Computed values

monoclinic InSb2S4Cl (C2/m) by HSE → computed minimum vertical gap between the valence and conduction bands 1.94 eV
monoclinic MgCs4IBr5 (Cc) by r²SCAN → E_form -1.91 eV atom⁻¹
tetragonal PtLiH2 (P4/mmm) by PBEsol with the coupling to phonons → electronic heat capacity coefficient γel 1.98 mJ/(mol K²)
rhombohedral RhLuF6 (R-3) by r²SCAN → cell volume per atom 14.3 Å³/atom
Ga5Pr3O12 garnet by r²SCAN → cell volume per atom 12.5 Å³/atom
orthorhombic Mo2BiTlO8 (I222) by r²SCAN → magnetic moment 0.00 μ_B/atom
monoclinic Al2Hg3S4 (C2/m) by r²SCAN+D4 → E_form -0.74 eV atom⁻¹
trigonal Bi2Sb (P-3m1) by r²SCAN → E_form 0.07 eV atom⁻¹
TlCdAsTe3 (R3m) by HSE → computed energy gap 0.48 eV
Sr2BiSbO6 (R-3) by a calculation of effective masses (r²SCAN on HSE06's structure, without spin-orbit coupling) → effective hole mass mh* along the direction of smallest mass 1.16 m_e, highest hole effective mass in any crystal direction 1.18 m_e, separation ΔE between the top valence band and the next lower band at the hole band edge 1.25 eV, smallest splitting between the lowest and next conduction bands near the conduction band minimum 1.57 eV, smallest energy separation to the next band among states near the valence band maximum 1.18 eV
MgInP3O9 (P-6c2), gap: HSE06, wavelength: 589, thickness: 500 by r²SCAN with independent particles and HSE06's gap → spread in the absorption edge across light polarizations 1.51 eV, absorption coefficient at 589 nm 0.00 per μm, ion-clamped dielectric constant within the independent-particle approximation (IPA) 2.90, constringence 31.1
tetragonal NaBaN6F (I4/mcm) by r²SCAN+rVV10 → magnetic moment 0.00 μ_B/atom
orthorhombic HfCuLiS3 (Cmc21) by r²SCAN → ρ_calc 5.12 g/cc, energy above the convex hull of competing phases 9 meV/atom, cohesive energy (E_coh) 4.82 eV atom⁻¹
tetragonal TlRbSe (P4/nmm) by HSE → computed minimum vertical gap between the valence and conduction bands 1.56 eV
cubic SnCsI3 by optB86b-vdW → cell volume per atom 46.7 Å³/atom; vs expt.: SnCsI3 (Pnma): volume 43.59 Å³/atom (300 K, diffraction)
rhombohedral TiNa2Br6 (R-3) by r²SCAN+rVV10 → magnetic moment 0.00 μ_B/atom